Computed values

At the AM05 level, rhodium molybdenum oxide (RhMoO5) (#51) shows a density of states N(E) averaged over approximately EF ± 0.4 eV of 0.371 states/eV per atom, a DOS spin polarization near EF of 8.14 % and a largest local spin magnetic moment μ_spin of 0.173 Bohr magnetons. According to MACE-MPA-0 (machine-learned potential), molybdenum replacing zirconium (Mo_Zr) in zirconium sulfide (ZrS) (#109) (1 in 18) has a substitution energy E_sub of 2.8 eV. According to DFT-PBEsol, zirconium cobalt germanide (Zr3Co4Ge4) (#71) has a bulk elastic modulus of 181 GPa. At the r²SCAN-L level, the neutral ruthenium self-interstitial (Ru_i) in lanthanum ruthenium rhodium arsenide (LaRuRhAs2) (#119) (25-atom cell, from the pure elements) (remark: doubtful: it includes the strain energy of another functional's geometry) shows an E_f of 2.0 eV. At the DFT-PBEsol level, ZnCd4S2Te3 (#8) shows a ΔHf of -0.4 eV atom⁻¹. According to HSE12, cobalt replacing nickel (Co_Ni) in Heusler ScNi2Al (1 in 16) has a density of states N(E) averaged over approximately EF ± 0.4 eV of 0.431 states/eV per atom. According to DFT (LDA), the (11-20) surface plane of barium niobium rhodium oxide (BaNbRhO6) (#149) (10.5 Å film) (remark: doubtful: it includes the strain energy of another functional's geometry) has a surface energy γ of 0.8 J/m². At the r²SCAN+rVV10 level, the (100) surface plane of Ag2AlBO4 (#82) (4.8 Å film) shows a surface energy γ of 1.6 J/m². According to optB88-vdW, a film, in (11-20) orientation, of barium nickel fluoride (BaNiF6) (about 11 Å thick) has an ionization potential of 8.3 eV. According to DD-RSH-CAM, a neutral Pb vacancy (site 3 of 3) in PbSiO3 (P2/c) (60-atom cell) has a calculated largest energy gap near the Fermi level of 4.013 eV and a calculated energy gap between occupied and unoccupied states of 0.734 eV. According to DFT (LDA), nitrogen replacing oxygen (N_O) (site 3 of 4) in Bi2GeO5 (#8) (1 in 20) has a calculated largest energy gap near the Fermi level of 1.376 eV and a calculated energy gap between occupied and unoccupied states of 0.100 eV. As measured, Bi2GeO5 (orthorhombic, Cmc21) has an optical gap of 3.35 eV (powder, nanostructure, from absorption edge near 370 nm, nanosheet microflowers, UV-vis diffuse reflectance). At the MACE-MPA-0 (machine-learned potential) level, aluminum replacing gallium (Al_Ga) (7-fold site) in Y-Cu-Ga compound Y3Cu2Ga7 (#12) (1 in 21) shows a substitution energy E_sub of -0.1 eV. According to mBEEF, cerium iron phosphide (CeFe2P2) (#139) has a density of states N(E) averaged over approximately EF ± 0.4 eV of 0.923 states/eV per atom. At the r²SCAN+D4+SOC level, the (010) surface plane of HgZn2SSe2 (#8) (6.0 Å film) shows an ionization potential of 5.9 eV. According to DFT-PBEsol, the (010) surface plane of Nb-Ni compound Nb4Ni (#69) (8.6 Å film) has a density of states N(E) averaged over approximately EF ± 0.2 eV of 1.122 states/eV per atom. According to revTPSS, the (010) surface plane of lithium aluminum selenide (LiAlSe2) (#33) (4.1 Å film) (remark: doubtful: it includes the strain energy of another functional's geometry) has a surface energy γ of 0.3 J/m². At the r²SCAN+D3(BJ)-ATM level, 2H-MoSe2 (#194) shows a calculated largest energy gap near the Fermi level of 1.028 eV and a calculated energy gap between occupied and unoccupied states of 1.028 eV. Experiment gives MoSe2 (P63/mmc) a band gap of 1.11 eV. According to TM, chromium replacing vanadium (Cr_V) in tantalum vanadium oxide (TaVO5) (#62) (1 in 4) has a total magnetic moment per cell of 1 Bohr magnetons and a largest local spin magnetic moment μ_spin of 0.805 Bohr magnetons. According to PET-OMat-S (machine-learned potential), MgBiS2Br (#12) has a lowest q = 0 optical phonon frequency ν_opt (minus sign if imaginary) of 33.98 cm^-1. At the mBEEF level, the (010) surface plane of MgHg4STe4 (#44) (9.1 Å film) shows an EA of 4.3 eV. According to DFT-r2SCAN, the (010) surface plane of Pd-Au compound Pd5Au (#12) (4.1 Å film) has a surface energy γ of 1.8 J/m². At the DFT-r2SCAN level, cadmium replacing zinc (Cd_Zn) in La-Pt-Zn compound La3Pt4Zn4 (#12) (1 in 12) shows a substitution energy E_sub of 0.3 eV. At the MACE-MPA-0 (machine-learned potential) level, indium replacing aluminum (In_Al) (next to 1 N) in Al8C3N4 (#166) (1 in 24) shows a substitution energy E_sub of 2.5 eV. According to DFT-PBEsol, the (100) surface plane of copper indium telluride (CuInTe2) (#31) (6.6 Å film) has an EA of 4.4 eV.